Task: estimate the DFT (r2SCAN) result for TlMn3O6 (Cmcm).
Answer: maximum on-site magnetic moment 3.18 μ_B, saturation magnetisation μ_0M_s 0.00 T and FM stabilisation energy against the most favourable competing order -39 meV per magnetic atom

Task: estimate the r2SCAN+U result for Pb3Cr2(PO4)4 (P21/c).
Answer: maximum on-site magnetic moment 2.43 μ_B, saturation magnetisation μ_0M_s 0.00 T and FM stabilisation energy against the most favourable competing order -2 meV per magnetic atom

Task: estimate the DFT (r2SCAN) result for LiV3O6 (R3).
Answer: maximum on-site magnetic moment 1.23 μ_B, saturation magnetisation μ_0M_s 0.49 T, absolute value of the spin polarization at E_F 100 % and FM stabilisation energy against the most favourable competing order 36.8 meV per magnetic atom

Task: estimate the r2SCAN+U result for Ca4NiO5 (R-3m).
Answer: maximum on-site magnetic moment 1.70 μ_B, saturation magnetisation μ_0M_s 0.00 T and FM stabilisation energy against the most favourable competing order -35.7 meV per magnetic atom

In experiments on MnRhAs (P-62m), the ordered moment is 3.55 μB (hexagonal Fe2P-type, for Mn, 6 K, neutron diffraction).
Q: What does DFT (PBE) give for MnRhAs (P-62m)?
A: The maximum on-site magnetic moment is 3.35 μ_B, the saturation magnetisation μ_0M_s is 0.85 T, the absolute value of the spin polarization at E_F is 61 % and the FM stabilisation energy against the most favourable competing order is 54 meV per magnetic atom.

Task: estimate the r2SCAN+U result for CsMnCrF6 (P4122).
Answer: maximum on-site magnetic moment 4.17 μ_B, saturation magnetisation μ_0M_s 0.00 T and FM stabilisation energy against the most favourable competing order -4 meV per magnetic atom

Q: What does r2SCAN+rVV10 give for CuZn(OH)4 (P21)?
A: The maximum on-site magnetic moment is 0.68 μ_B, the saturation magnetisation μ_0M_s is 0.00 T and the FM stabilisation energy against the most favourable competing order is -7 meV per magnetic atom.

Task: estimate the DFT (r2SCAN) result for ThFe2B2 (I4/mmm).
Answer: maximum on-site magnetic moment 1.58 μ_B, saturation magnetisation μ_0M_s 0.00 T, absolute value of the spin polarization at E_F 0.0 % and FM stabilisation energy against the most favourable competing order -17 meV per magnetic atom

Task: estimate the r2SCAN+U result for Ba6Co5NbO17 (P1) (remark: the magnetic order is undecided).
Answer: maximum on-site magnetic moment 2.90 μ_B, saturation magnetisation μ_0M_s 0.23 T and FM stabilisation energy against the most favourable competing order 0.0 meV per magnetic atom

Q: What does r2SCAN+U give for V2OF5 (C2)?
A: The maximum on-site magnetic moment is 1.54 μ_B, the saturation magnetisation μ_0M_s is 0.26 T and the FM stabilisation energy against the most favourable competing order is 2 meV per magnetic atom.

Q: What does DFT (r2SCAN) give for Cs3Cu2O5 (C2/m) (remark: the magnetic order is undecided)?
A: The maximum on-site magnetic moment is 0.44 μ_B, the saturation magnetisation μ_0M_s is 0.00 T and the FM stabilisation energy against the most favourable competing order is -0.1 meV per magnetic atom.

Q: What does r2SCAN+rVV10 give for CrPSe3 (C2/m)?
A: The maximum on-site magnetic moment is 3.09 μ_B, the saturation magnetisation μ_0M_s is 0.34 T, the absolute value of the spin polarization at E_F is 38 % and the FM stabilisation energy against the most favourable competing order is 5 meV per magnetic atom.

Task: estimate the hybrid DFT (HSE06) result for TlMo2F7 (Fm-3m).
Answer: maximum on-site magnetic moment 1.74 μ_B, saturation magnetisation μ_0M_s 0.00 T and FM stabilisation energy against the most favourable competing order -124 meV per magnetic atom

Task: estimate the DFT (r2SCAN) result for CuInF6 (Pnn2).
Answer: maximum on-site magnetic moment 1.23 μ_B, saturation magnetisation μ_0M_s 0.00 T and FM stabilisation energy against the most favourable competing order -1 meV per magnetic atom

Q: What does DFT (r2SCAN) give for Mn2BeB5 (Cm)?
A: The maximum on-site magnetic moment is 0.91 μ_B, the saturation magnetisation μ_0M_s is 0.00 T, the absolute value of the spin polarization at E_F is 0.0 % and the FM stabilisation energy against the most favourable competing order is -58 meV per magnetic atom.

Q: What does r2SCAN+rVV10 give for LiVF3 (Fddd)?
A: The maximum on-site magnetic moment is 2.20 μ_B, the saturation magnetisation μ_0M_s is 0.00 T and the FM stabilisation energy against the most favourable competing order is -100 meV per magnetic atom.

Task: estimate the DFT (r2SCAN) result for Ti2Ta3Si3 (P63/mcm).
Answer: maximum on-site magnetic moment 0.11 μ_B, saturation magnetisation μ_0M_s 0.08 T, absolute value of the spin polarization at E_F 13 % and FM stabilisation energy against the most favourable competing order 6 meV per magnetic atom

When YCo2 (amorphous) is measured, the saturation moment per atom is 1.07 μB (per Co atom, extrapolated to 0 K).
Q: What does DFT (r2SCAN) give for YCo2 (P63/mmc)?
A: The maximum on-site magnetic moment is 1.71 μ_B, the saturation magnetisation μ_0M_s is 0.62 T, the absolute value of the spin polarization at E_F is 33 % and the FM stabilisation energy against the most favourable competing order is 40.9 meV per magnetic atom.

Q: What does DFT (r2SCAN) give for MnFeGaGe2 (P3m1)?
A: The maximum on-site magnetic moment is 3.01 μ_B, the saturation magnetisation μ_0M_s is 0.00 T, the absolute value of the spin polarization at E_F is 0.0 % and the FM stabilisation energy against the most favourable competing order is -65 meV per magnetic atom.

Task: estimate the r2SCAN+U result for TlCrCl3 (I4/mcm).
Answer: maximum on-site magnetic moment 3.47 μ_B, saturation magnetisation μ_0M_s 0.37 T and FM stabilisation energy against the most favourable competing order 8.4 meV per magnetic atom

Task: estimate the DFT (r2SCAN) result for Gd2CO (R-3m) (remark: the magnetic order is undecided).
Answer: maximum on-site magnetic moment 6.93 μ_B, saturation magnetisation μ_0M_s 2.55 T, absolute value of the spin polarization at E_F 100 % and FM stabilisation energy against the most favourable competing order 7 meV per magnetic atom

Task: estimate the DFT (r2SCAN) result for MnGa2S4 (Pna21).
Answer: maximum on-site magnetic moment 4.19 μ_B, saturation magnetisation μ_0M_s 0.00 T and FM stabilisation energy against the most favourable competing order -8 meV per magnetic atom

Task: estimate the DFT (r2SCAN) result for Gd3Pd4Au2In3 (I4/mmm).
Answer: maximum on-site magnetic moment 7.07 μ_B, saturation magnetisation μ_0M_s 0.00 T and absolute value of the spin polarization at E_F 0.0 %

Task: estimate the DFT (r2SCAN) result for Mn3Ge2Sb (P63/mmc).
Answer: maximum on-site magnetic moment 3.53 μ_B, saturation magnetisation μ_0M_s 1.05 T, absolute value of the spin polarization at E_F 11 % and FM stabilisation energy against the most favourable competing order 83.2 meV per magnetic atom